Calculated properties

Crystal	Symmetry	Case	Functional	Result	experimental value
GaAlS2Se	Cm, monoclinic	(100) in-plane biaxial strain of -0.5%	SG4	wavenumber of the lowest-lying optical phonon at the Brillouin zone centre (negative if imaginary) 80.54 cm-1; average ε∞ 6.168; mean long-wavelength refractive index 2.484	-
RbNaSn2Cl6	R3, rhombohedral	-	DFT (r2SCAN)	wavenumber of the lowest-lying optical phonon at the Brillouin zone centre (negative if imaginary) 43.76 cm-1; average ε∞ 3.074; mean long-wavelength refractive index 1.753; double refraction (ne − no) -0.034	-
Ga4SnSb2Te	I-42m	at 8 GPa	DFT (PBEsol)	wavenumber of the lowest-lying optical phonon at the Brillouin zone centre (negative if imaginary) 18.47 cm-1	-
Ni2CuAl3	Cmmm, orthorhombic	P = 5 GPa	EAM (force field)	wavenumber of the lowest-lying optical phonon at the Brillouin zone centre (negative if imaginary) 45.59 cm-1	-
ordered In0.5Al0.5Sb	P-4m2, tetragonal	(001) in-plane biaxial strain of +1.6%	hybrid DFT (HSE06)	wavenumber of the lowest-lying optical phonon at the Brillouin zone centre (negative if imaginary) 42.53 cm-1	-
Ca3BeN2O	P4/mmm	-	DFT (r2SCAN)	wavenumber of the lowest-lying optical phonon at the Brillouin zone centre (negative if imaginary) 125.5 cm-1; average κL at 300 K 12.09 W/mK; lattice thermal conductivity perpendicular to the c axis at 300 K 14.46 W/mK; c-axis κ_lat at 300 K 7.362 W/mK; κl,avg (300 K, no isotope scattering) 12.33 W/mK	-
PdNi2AgSn2	Cmmm, orthorhombic	(100) in-plane biaxial strain of +2.4%	DFT (r2SCAN)	wavenumber of the lowest-lying optical phonon at the Brillouin zone centre (negative if imaginary) 28.95 cm-1	-
NbSnS2Se2	P-6m2, hexagonal	P = 1 GPa	rVV10	wavenumber of the lowest-lying optical phonon at the Brillouin zone centre (negative if imaginary) 27.24 cm-1	-
1T-SnSe2	P-3m1, trigonal	-	PET-OMat-S+D3(BJ) (machine-learned potential)	wavenumber of the lowest-lying optical phonon at the Brillouin zone centre (negative if imaginary) 118.5 cm-1; average κL at 300 K 5.867 W/mK; lattice thermal conductivity perpendicular to the c axis at 300 K 8.337 W/mK; c-axis κ_lat at 300 K 0.927 W/mK; κl,avg (300 K, no isotope scattering) 5.970 W/mK	thermal conductivity = 6.9 W/(m K) (single crystal, in the basal plane, 300 K, laser flash), thermal conductivity = 0.9 W/(m K) (single crystal, along c, 300 K, laser flash)
TcAgF6	R-3, rhombohedral	-	DFT (r2SCAN)	wavenumber of the lowest-lying optical phonon at the Brillouin zone centre (negative if imaginary) 86.52 cm-1	-
InGa4As2Sb3	R3m, rhombohedral	+0.75% uniaxial deformation along [0001]	DFT (PBEsol)	wavenumber of the lowest-lying optical phonon at the Brillouin zone centre (negative if imaginary) 32.14 cm-1	-
Ta2Os	P-3m1	-	SevenNet-l3i5 (machine-learned potential)	wavenumber of the lowest-lying optical phonon at the Brillouin zone centre (negative if imaginary) 72.17 cm-1	-
AlSiTe3	P-31m, trigonal	-	r²SCAN+rVV10	wavenumber of the lowest-lying optical phonon at the Brillouin zone centre (negative if imaginary) 68.92 cm-1	-
Rh3Cd	P63/mmc, hexagonal	-	hybrid DFT (HSE06)	wavenumber of the lowest-lying optical phonon at the Brillouin zone centre (negative if imaginary) 75.65 cm-1	-
CsRbHgO2	I4mm, tetragonal	-	DFT (PBEsol)	wavenumber of the lowest-lying optical phonon at the Brillouin zone centre (negative if imaginary) 51.74 cm-1; average κL at 300 K 0.925 W/mK; lattice thermal conductivity perpendicular to the c axis at 300 K 0.807 W/mK; c-axis κ_lat at 300 K 1.161 W/mK; κl,avg (300 K, no isotope scattering) 0.926 W/mK; average ε∞ 3.267	-
YPt2Al3	P6/mmm	-	DFT-LDA	wavenumber of the lowest-lying optical phonon at the Brillouin zone centre (negative if imaginary) 99.83 cm-1	-
SrMoF6	P312, trigonal	-	BEEF-vdW	wavenumber of the lowest-lying optical phonon at the Brillouin zone centre (negative if imaginary) 55.77 cm-1	-
B2Al4AsSb5	P3m1, trigonal	[0001]–[1-100] shear strain: +6.75%	PET-OMAD-S (machine-learned potential)	wavenumber of the lowest-lying optical phonon at the Brillouin zone centre (negative if imaginary) 29.34 cm-1	-
ordered HgS0.25Te0.75	P3m1, trigonal	-	Stillinger-Weber (force field)	wavenumber of the lowest-lying optical phonon at the Brillouin zone centre (negative if imaginary) 26.81 cm-1	-
TaWSSe3	P3m1, trigonal	-	r²SCAN+D3(BJ)	wavenumber of the lowest-lying optical phonon at the Brillouin zone centre (negative if imaginary) 20.78 cm-1	-
MnGa	Cmcm	+3.6% shear strain between [100] and [010]	PET-OMat-S (machine-learned potential)	wavenumber of the lowest-lying optical phonon at the Brillouin zone centre (negative if imaginary) 58.69 cm-1	-
1T-SnS2	-	[1-100]–[0001] shear strain: +1.5%	PET-MAD-S 1.6+D3(BJ) (machine-learned potential)	wavenumber of the lowest-lying optical phonon at the Brillouin zone centre (negative if imaginary) 202.5 cm-1; average κL at 300 K 10.32 W/mK; lattice thermal conductivity perpendicular to the c axis at 300 K 14.61 W/mK; c-axis κ_lat at 300 K 1.752 W/mK; κl,avg (300 K, no isotope scattering) 10.55 W/mK	SnS2 (P-3m1): thermal conductivity = 3.45 W/(m K) (nanostructure, 16 nm, in the basal plane, 295 K, microfabricated thermoelectric measurement platform)
Ga4P2AsSb	P3m1, trigonal	-	PET-OMat-S (machine-learned potential)	wavenumber of the lowest-lying optical phonon at the Brillouin zone centre (negative if imaginary) 37.61 cm-1	-
PtAu3	P4/mmm, tetragonal	at the lattice parameters of NiAu3	DFT (r2SCAN)	wavenumber of the lowest-lying optical phonon at the Brillouin zone centre (negative if imaginary) 91.06 cm-1	-
rock-salt GaTe	-	-1% uniaxial deformation along [111]	DFT (PBEsol)	wavenumber of the lowest-lying optical phonon at the Brillouin zone centre (negative if imaginary) 89.31 cm-1	-
GaBr2I	C2/m, monoclinic	P = 2 GPa	DFT-LDA	wavenumber of the lowest-lying optical phonon at the Brillouin zone centre (negative if imaginary) 10.76 cm-1	-
CaAuAs	P63mc	-	PET-OMAD-S (machine-learned potential)	wavenumber of the lowest-lying optical phonon at the Brillouin zone centre (negative if imaginary) 29.13 cm-1	-
B2NP	Pmc21, orthorhombic	(001) in-plane biaxial strain of +2.4%	DFT (PBEsol)	wavenumber of the lowest-lying optical phonon at the Brillouin zone centre (negative if imaginary) 241.6 cm-1; average κL at 300 K 74.66 W/mK; κl,avg (300 K, no isotope scattering) 79.12 W/mK	-
KRbBi2S4	C2	-	DFT (r2SCAN)	wavenumber of the lowest-lying optical phonon at the Brillouin zone centre (negative if imaginary) 47.11 cm-1	-
La2MnFeO6	R-3	-	DFT (r2SCAN)	wavenumber of the lowest-lying optical phonon at the Brillouin zone centre (negative if imaginary) 70.33 cm-1	-
MoN	P63/mmc, hexagonal	uniaxial strain ∥ [0001]: +1%, transverse dimensions constant	DFT (PBEsol)	wavenumber of the lowest-lying optical phonon at the Brillouin zone centre (negative if imaginary) 111.8 cm-1	-
CdRhF6	R-3, rhombohedral	at the lattice parameters of HgRhF6	DFT (PBEsol)	wavenumber of the lowest-lying optical phonon at the Brillouin zone centre (negative if imaginary) 103.8 cm-1	-